DFT results

formula	space group	system	functional	remark	result	experiment
Ti2CuAl3	P63/mmc	+1.2% shear strain between [11-20] and [0001]	DFT (r2SCAN)	doubtful	energy relative to the unstrained cell 0.602 meV/atom; shear stress 1.063 GPa	-
SnHgCuAgTe₄	I4̄	-1.5% uniaxial strain along [100]	DFT (PBEsol)	-	energy relative to the unstrained cell 0.644 meV/atom; uniaxial stress, positive in tension -0.423 GPa	-
Fe₂ThSi₂	I4/mmm	-1.2% uniaxial strain along [100]	DFT-LDA	-	density of states within about 0.2 eV of the Fermi level 0.624 states/eV per atom	-
GaZnV	P6₃/mmc	at 1.5 GPa	PBEsol+D3(BJ)-ATM	-	volume 13.2 Å³ per atom	-
Al₂Cr₃MoC₂	P3m1	-	DFT (PBEsol)	-	elastic constant C33 373.5 GPa; elastic constant C44 144.9 GPa; Poisson's ratio (Hill average) 0.220; longitudinal speed of sound in a polycrystal 8.049 km/s; transverse speed of sound in a polycrystal 4.824 km/s; elastic Debye temperature 706.4 K	-
AlTa₅C₂	P6̄m2	-	MVS	-	density of states within about 0.2 eV of the Fermi level 0.416 states/eV per atom	-
C₃H₆CrN₂O₆	P2₁/m	at 1 GPa	MN12-SX	-	calculated band gap 2.87 eV	-
Zr₄ZnC₂Bi	P6̄m2	-1% biaxial strain in the (10-10) plane	MACE-MPA-0 (machine-learned potential)	-	energy relative to the unstrained cell 2.079 meV/atom; mean in-plane stress, positive in tension -1.877 GPa	-
SnRh₁₀Ge₅	Pm	-3% biaxial strain in the (001) plane	DFT (PBEsol)	-	density of states within about 0.4 eV of the Fermi level 0.537 states/eV per atom; energy relative to the unstrained cell 22.84 meV/atom; mean in-plane stress, positive in tension -8.410 GPa	-
Ag₇Ni	I4/mmm	-	MACE-MPA-0 (machine-learned potential)	-	bulk modulus 90 GPa	-
SnSi2	Pmna	+3% uniaxial strain along [010]	OFR2	-	density of states within about 0.4 eV of the Fermi level 0.154 states/eV per atom	-
Ba₂Ca₂PBiS	I4mm	-	HSE03	-	calculated smallest direct gap 0.811 eV	-
Ni₃Mo	R3̄m	on the lattice of MoPd3	EAM (force field)	-	bulk modulus 72 GPa	-
Al₂RhNi	Fm3̄m	-	GAM	-	calculated band gap 0.00 eV	-
HfSb	P6₃/mmc	-	DFT (r2SCAN)	-	density of states within about 0.2 eV of the Fermi level 0.363 states/eV per atom	-
P3-VNaS₂	-	+2% uniaxial strain along [11-20]	DFT (PBEsol)	not the ground state	volume 17.7 Å³ per atom	unstrained VNaS2 (R3m): volume = 16.98 Å³/atom (diffraction)